{"compound": "stannite CFTS", "system": "Cd replacing Cu, sublattice concentration 1/8", "method": "DFT-PBEsol", "remark": "not the ground state", "substitution energy [eV]": 0.05}
{"compound": "tetragonal Al5Ni4Ru", "space_group": "P4/m", "system": "neutral Al monovacancy (8-fold site), supercell of 30 atoms", "method": "DFT-r2SCAN", "average DOS within approximately ±0.4 eV of the Fermi level [states/eV per atom]": 0.453}
{"compound": "tetragonal ZnAu2Pt", "space_group": "P4mm", "system": "Al replacing Zn, sublattice concentration 1/8", "method": "DFT-PBEsol", "substitution energy [eV]": -1.00}
{"compound": "TiVO4", "space_group": "P21/m", "system": "(010) surface, 3.7 Å film", "method": "DFT-PBEsol", "net magnetization [μB per atom]": 0.17}
{"compound": "Zr4NbZn3", "space_group": "P4/mmm", "system": "Ta substituting for Nb, 1 in 4", "method": "DFT-r2SCAN", "average DOS within approximately ±0.4 eV of the Fermi level [states/eV per atom]": 0.826}
{"compound": "(110) tetragonal NiPd2Pt3Co4 surface", "space_group": "P4/mmm", "system": "3.8 Å thick film", "method": "DFT-HSE06", "remark": "doubtful: the cells may be in different spin or electronic states, so their differences needn't come from the stated change", "average DOS within approximately ±0.2 eV of the Fermi level [states/eV per atom]": 0.268, "spin polarisation in the vicinity of the Fermi level [%]": -5.69, "largest local magnetic moment (spin contribution) [Bohr magnetons]": 2.491}
{"compound": "(110) triclinic lithium cadmium borate surface", "space_group": "P-1", "system": "4.4 Å thick film", "method": "r²SCAN+D3(BJ)", "remark": "doubtful: it includes the strain energy of another functional's geometry", "E_surf [J m⁻²]": 1.00}
{"compound": "orthorhombic NiPt2Ta", "space_group": "Pmmn", "method": "PET-OMat-S (machine-learned potential)", "incompressibility [GPa]": 247}
{"compound": "tetragonal ZnRh2Ge", "space_group": "P4/mmm", "method": "BEEF-vdW", "average DOS within approximately ±0.2 eV of the Fermi level [states/eV per atom]": 0.381, "mean Fermi velocity ⟨vF⟩ [10⁵ m/s]": 4.510}
{"compound": "rhombohedral SnSi8C", "space_group": "R3m", "method": "PET-MAD-S 1.6 (machine-learned potential)", "frequency of the lowest Γ-point optical mode (negative values denote imaginary frequencies) [cm-1]": 55.64}
{"compound": "4H-SiC", "space_group": "P63mc", "system": "Nb substituting for Si (site 1 of 2), 1 in 16", "method": "DFT-r2SCAN", "total magnetization of the cell [Bohr magnetons]": 1, "largest local magnetic moment (spin contribution) [Bohr magnetons]": 0.443}
{"compound": "monoclinic indium vanadate", "space_group": "C2/m", "method": "DFT-HSE06", "a [Å]": 10.29, "lattice constant b [Å]": 9.427, "unit cell dimension c [Å]": 7.042, "conventional unit-cell parameter β [degrees]": 104.7, "measured": "a = 10.271, b = 9.403, c = 7.038 Å (powder X-ray diffraction, on the paper's own axes)"}
{"compound": "Li2UBr6", "space_group": "C2/m", "method": "PBEsol+SOC", "net magnetization [μB per atom]": 0.17}
{"compound": "GaAg6Au5", "system": "film with its surfaces parallel to the (001) planes, thickness ≈ 12 Å, indexed as {110} in the underlying tetragonal cell", "method": "DFT-PBEsol", "remark": "doubtful", "average DOS within approximately ±0.2 eV of the Fermi level [states/eV per atom]": 0.351}
{"compound": "tetragonal AlCuPt2", "space_group": "P4/mmm", "system": "Sc replacing Pt, sublattice concentration 1/16", "method": "r²SCAN+SOC", "remark": "doubtful: it includes the strain energy of another functional's geometry", "substitution energy [eV]": 0.37}
{"compound": "monoclinic CuScSSe", "space_group": "C2/m", "method": "HSEsol", "calculated Eg [eV]": 1.73}
{"compound": "rhombohedral SnGe3Si10", "space_group": "R3m", "system": "neutral Ge monovacancy (site 1 of 3), supercell of 42 atoms", "method": "HSEsol", "average DOS within approximately ±0.4 eV of the Fermi level [states/eV per atom]": 0.082}
{"compound": "(010) monoclinic Sn2CdPbTe4 surface", "space_group": "C2/m", "system": "11.1 Å thick film", "method": "rev-vdW-DF2", "VBM depth below vacuum [eV]": 4.45}
{"compound": "RbNaMg2Bi2", "space_group": "P4mm", "method": "DFT-r2SCAN", "Voigt–Reuss–Hill shear modulus [GPa]": 10.38, "aggregate Young's modulus Y (VRH) [GPa]": 25.90, "elastic constant C11 [GPa]": 53.09, "elastic constant C12 [GPa]": 4.66, "elastic constant C13 [GPa]": 9.90, "elastic constant C33 [GPa]": 17.13}
{"compound": "tetragonal MnRbCl2Br", "space_group": "I4/mcm", "system": "neutral Mn monovacancy, 40-atom cell, μi = μi(pure element)", "method": "r²SCAN+rVV10", "E_form [eV]": 3.82}
{"compound": "(100) tetragonal Ga2Co2Sr surface", "space_group": "I4/mmm", "system": "4.1 Å thick film", "method": "DFT-r2SCAN", "electron work function [eV]": 3.29}
{"compound": "triclinic PtCuF6", "space_group": "P-1", "method": "B3LYP", "remark": "doubtful", "calculated width of the largest electronic gap close to EF [eV]": 3.497}
{"compound": "orthorhombic Hf3N2O3", "space_group": "Cmc2_1", "system": "S replacing N (3-fold site), sublattice concentration 1/8", "method": "DFT-r2SCAN", "remark": "doubtful", "substitution energy [eV]": 2.01}
{"compound": "monoclinic Pd2Rb3CsSe4", "space_group": "Cm", "method": "DFT-HSE06", "average nearest-neighbor distance around Rb (CN = 17) [Å]": 3.946, "average nearest-neighbor distance around Cs (CN = 17) [Å]": 3.954}
{"compound": "monoclinic ordered AlSb0.375P0.625", "space_group": "C2", "method": "DFT-PBEsol", "conduction-band effective mass [m_0]": 0.40}
{"compound": "trigonal Pt2Nb3Ti4", "space_group": "P-3m1", "system": "neutral interstitial H atom, supercell of 36 atoms", "method": "DFT-PBEsol", "average DOS within approximately ±0.4 eV of the Fermi level [states/eV per atom]": 0.688}
{"compound": "hexagonal Ni7Fe2", "space_group": "P-62m", "system": "neutral Ni monovacancy (11-fold site), supercell of 27 atoms", "method": "DFT-PBEsol", "average DOS within approximately ±0.4 eV of the Fermi level [states/eV per atom]": 1.102, "spin polarisation in the vicinity of the Fermi level [%]": -49.17, "total magnetization of the cell [Bohr magnetons]": 28.5, "largest local magnetic moment (spin contribution) [Bohr magnetons]": 2.671}
{"compound": "(100) monoclinic BiAgCsCl6 surface", "space_group": "C2", "system": "10.7 Å thick film", "method": "DFT-r2SCAN", "avg. NN distance rNN [Å]": 2.601, "vertical distance between the film's topmost and bottommost nuclei [Å]": 9.583, "min. internuclear distance [Å]": 2.340}
{"compound": "ZnW4Ta5", "system": "film with its surfaces parallel to the (101) planes, t_film ≈ 13 Å, surface ∥ parent {510}_cubic", "method": "vdW-DF3-opt2", "average DOS within approximately ±0.2 eV of the Fermi level [states/eV per atom]": 0.688}
{"compound": "orthorhombic zinc oxide", "space_group": "Pbca", "method": "vdW-DF2", "remark": "doubtful: it includes the strain energy of another functional's geometry", "heat of formation [eV atom⁻¹]": -1.64, "measured": "ZnO (P63mc): formation enthalpy = -348.28 kJ/mol (298.15 K)"}
{"compound": "cubic Cd3Ni", "space_group": "Pm-3m", "system": "Au replacing Cd, doped with 16.7% gold", "method": "WC", "average DOS within approximately ±0.4 eV of the Fermi level [states/eV per atom]": 0.474}
{"compound": "(11-20) rhombohedral Pb3MgS2Se2 surface", "space_group": "R3m", "system": "10.3 Å thick film", "method": "HISS+SOC", "VBM depth below vacuum [eV]": 5.10}